r²SCAN gives Mg9Si5 [P63/m] a r2SCAN electron-phonon coupling constant λ at a doping of 0.1 holes per atom of 0.56, a logarithmic average phonon frequency ω_log at 0.1 holes per atom in r2SCAN of 17.5 meV, an anisotropic Tc at a doping of 0.1 holes per atom (r2SCAN) of 3.7 K and a r2SCAN Tc for p-type doping of 0.1 holes per atom of 3.3 K.
r²SCAN gives tetragonal MoNbN [I4_1md] an average volume per atom of 12.6 Å3/atom.
r²SCAN predicts that tetragonal NiRaO3 [P4mm] has an average volume per atom of 13.4 Å3/atom.
HSE06+D3 predicts that tetragonal AlAgGe2P4 [I-4] has a calculated direct gap Eg^dir of 1.79 eV and a theoretical density of 4.21 g/cm^3.
r²SCAN predicts that cubic ReW2Ti [F-43m] has a theoretical density of 16.20 g/cm^3, a decomposition energy ΔEd (compound minus competing phases) of 36 meV per atom, a cohesive energy (E_coh) of 7.28 eV per atom and a density of states at the Fermi level of 0.43 per eV per atom.
Boltzmann equation in r2SCAN+U gives orthorhombic WRhO4 [Cmmm] (temperature: 300) an average frequency-normalised phonon broadening at 300 K from r2SCAN+U Boltzmann transport calculations of 0.91 % and a relative contribution of phonon coherences to the lattice thermal conductivity at 300 K (BTE, r2SCAN+U) of 0.38 %.
r2SCAN+rVV10 predicts that tetragonal Al2PbTe4 [I422] has an enthalpy of formation of -0.49 eV per atom.
r2SCAN+rVV10 predicts that rhombohedral VLiCl6 [R-3] has an enthalpy of formation of -1.44 eV per atom.
HSE gives orthorhombic Ga2RbCsO4 [Pbca] a calculated band gap of 4.97 eV.
HSE predicts that ilmenite-type ZnSiO3 [R-3] has an average volume per atom of 9.0 Å3/atom. As measured, ZnSiO3 (C2/c) has a volume of 11.05 Å³/atom (diffraction).
r²SCAN predicts that rhombohedral YOF [R-3m] has an average volume per atom of 13.1 Å3/atom. As measured, it has a volume of 13.10 Å³/atom (diffraction).
r²SCAN predicts that Ti3TaN4 [R-3m] has a bulk modulus K of 306 GPa.
r2SCAN+rVV10 gives rhombohedral Bi3LuSr3 [R3c] an average volume per atom of 34.2 Å3/atom.
r2SCAN+rVV10 gives orthorhombic CdRaSiS4 [Ama2] a bulk modulus K of 37 GPa.
G0W0 with spin-orbit coupling gives orthorhombic Hf3PbO8 [Immm] a calculated band gap of 3.46 eV.
r2SCAN+rVV10 gives InGe3Te [R-3m] a rigidity modulus of 26 GPa and a Young's modulus of 63 GPa.